DFT results

At the PET-MAD-S 1.6 (machine-learned potential) level, ordered Si1.5Ge0.5C in Cmc21 shows a lowest q = 0 optical phonon frequency ν_opt (minus sign if imaginary) of 99.11 cm^-1.
In the lab, ZnSe (F-43m) shows a band gap of 2.82 eV (zincblende, 0 K). At the RPBE level, zinc-blende ZnSe in F-43m shows a calculated lowest direct band-gap energy E_dir of 1.171 eV.
At the PET-MAD-S 1.6 (machine-learned potential) level, C1 Hf1 N2 Ti2 in C2/c shows a polycrystalline shear modulus in the Voigt-Reuss-Hill approximation of 159.2 GPa, a Young's modulus E in the Hill approximation of 390.5 GPa, a highest Γ-point phonon frequency of the simulation cell of 663.4 cm^-1 and a ΔE relative to the Imm2 configuration of -3.215 meV atom⁻¹.
According to PBEsol, Ge2 Si1 Zr1 in R3m (remark: doubtful: it includes the strain energy of another functional's geometry) has an E_form of 0.28 eV per atom.
At the PET-MAD-S 1.6+D3(BJ) (machine-learned potential) level, Ca2H2ClBr in P4mm shows a bulk modulus of 35 GPa.
According to GFN1-xTB (tight binding), Ge2 Si3 Sn1 in P3m1 (+0.75% [1-100] uniaxial strain) has a volume of 24.4 A^3/atom.
At the LDA level, Cl6 Te1 Tl2 in Fm-3m (+1.5% (001) biaxial strain, out-of-plane dimension fixed) (remark: doubtful) shows a harmonic average of the effective mass of holes over crystal directions of 3.018 m_e.
According to PBEsol, Cl3 Sc1 in P63/m (remark: without LO-TO splitting) has a top zone-centre optical mode of 353 cm^-1.
At the PBE+D4 level, a free-standing 2D crystal of S3 Sb2 shows a CBM depth below vacuum of 5.05 eV.
At the PBE level, Al6 As8 B1 Ga1 in P-42m shows an electron band mass of 0.17 m_e.
According to PBEsol, a free-standing 2D crystal of Hf1 Te2 has a N(E) within ~0.2 eV of EF of 0.303 states/eV per atom and a mean in-plane stiffness (2D Young's modulus) of 45.42 N/m.
At the WC level, H1 I1 K1 Na1 in P4mm shows a second-order elastic constant C11 of 27.54 GPa, a second-order elastic constant C12 of 6.18 GPa, a second-order elastic constant C13 of 6.17 GPa, a second-order elastic constant C33 of 26.19 GPa and a second-order elastic constant C44 of -0.20 GPa.
According to PBE, Cl3 Cs1 Ti1 in P63/mmc (remark: doubtful: the k-mesh, or the interpolation on it, may be too coarse) has a net magnetization of 0.23 μB/atom.
According to rev-vdW-DF2, Nb1 Re3 S5 Se3 in P3m1 has a volume of 19.1 A^3/atom.
In experiments on PbTiO3 (P4mm) at ambient pressure, the electronic permittivity is 7 (300 K) and the refractive index is 2.668 (ceramic, at 633 nm, 300 K, ellipsometry). According to PBEsol, tetragonal PbTiO3 in P4mm (external pressure of 5 GPa) has a lowest q = 0 optical phonon frequency ν_opt (minus sign if imaginary) of 61.07 cm^-1, a mean electronic dielectric constant ε∞ of 7.822 and a n∞ (orientational average) of 2.797.
At the MACE-MPA-0 (machine-learned potential) level, Co3 Mn2 Pd3 in P-4m2 shows a polycrystalline shear modulus in the Voigt-Reuss-Hill approximation of 65.88 GPa, a Young's modulus E in the Hill approximation of 173.4 GPa, a second-order elastic constant C11 of 199.5 GPa, a second-order elastic constant C12 of 137.3 GPa, a second-order elastic constant C13 of 130.3 GPa and a second-order elastic constant C33 of 222.8 GPa.
At the PET-OMAD-S (machine-learned potential) level, O5 Ti1 W1 in Pmc21 ((001) in-plane biaxial strain of +2%) shows a volume of 17.1 A^3/atom.
At the PBEsol level, TiNiCuAl in P4mm (-1.2% biaxial strain in the (001) plane) shows a N(E) within ~0.2 eV of EF of 0.847 states/eV per atom, a ⟨vF⟩ of 3.556 10⁵ m/s, a spin polarization P close to the Fermi level of 6.04 %, a maximum atom-resolved spin moment of 0.302 μ_B, an elastic strain energy of 1.566 meV atom⁻¹ and a ⟨σ∥⟩ (tension positive) of -1.255 GPa.
At the r2SCAN level, As2 Ga1 In4 P3 in I-4m2 shows an electron band mass of 0.05 m_e.
At the rev-vdW-DF2 level, N2 Sr1 in I4/mmm (lattice parameters set to CaN2 values) shows a calculated electronic band gap of 0.00 eV.
According to HSE06, As3 Ga2 In3 P2 in R3m ((0001) in-plane biaxial strain of +1%) has a calculated electronic band gap of 0.62 eV.
As measured, unstrained HfS2 (P-3m1) has an electronic permittivity of 6.2 (in the basal plane) and a refractive index of 2.49. At the PBE+D3(BJ) level, 1T-HfS2 in P-3m1 (-3.6% (0001) biaxial strain, out-of-plane dimension fixed) shows a lowest q = 0 optical phonon frequency ν_opt (minus sign if imaginary) of 155.5 cm^-1, a mean electronic dielectric constant ε∞ of 10.94 and a n∞ (orientational average) of 3.308.
At the PET-OMat-S (machine-learned potential) level, Hf1 S2 Se2 Ti1 in C2 shows a polycrystalline shear modulus in the Voigt-Reuss-Hill approximation of 6.42 GPa, a Young's modulus E in the Hill approximation of 15.14 GPa, a Poisson's ratio (Voigt–Reuss–Hill average) of 0.180, a polycrystalline P-wave velocity of 2.033 km s⁻¹, a transverse elastic wave velocity in the polycrystal of 1.270 km s⁻¹ and a Debye temperature from elastic wave velocities of 132.3 K.
According to PBEsol, C1 Cd1 S1 Si1 in P3m1 (remark: without LO-TO splitting) has a top zone-centre optical mode of 648 cm^-1.
At the PW91 level, Ge8 Pb3 Si5 in Pmm2 shows a volume of 26.4 A^3/atom.
According to r2SCAN, Hf1 O5 W1 in I4mm (external pressure of 12 GPa) has a lattice constant a of 5.305 angstrom, a theoretical density of 6.153 g cm⁻³, an avg. NN distance rNN of 1.827 angstrom and a maximum first-shell bond length around oxygen of 1.968 angstrom.
According to PBEsol, NbRu2Ag in Fm-3m has a N(E) within ~0.2 eV of EF of 1.307 states/eV per atom and a ⟨vF⟩ of 3.126 10⁵ m/s.
At the PBE level, IrNi3Si2 in P-3m1 shows a volume of 11.7 A^3/atom.
According to MACE-MPA-0 (machine-learned potential), TiTaRuCu in F-43m (at 2 GPa) has a volume of 15.0 A^3/atom.
At the LDA level, Mo1 O6 Re1 in P4/mmm ((001) in-plane biaxial strain of +1%) (remark: doubtful) shows a shortest Re–neighbor distance in the first coordination shell of 1.865 angstrom and a maximum first-shell bond length around rhenium of 1.867 angstrom.
Measurements on Au (Fm-3m) find a volume of 16.88 Å³/atom (293 K, diffraction). According to PBE, Au in Im-3m has a volume of 18.3 A^3/atom.
According to PBEsol, O6 Pb1 Sr1 Ti2 in I-42m ((001) in-plane biaxial strain of +1%) has a calculated lowest direct band-gap energy E_dir of 1.906 eV.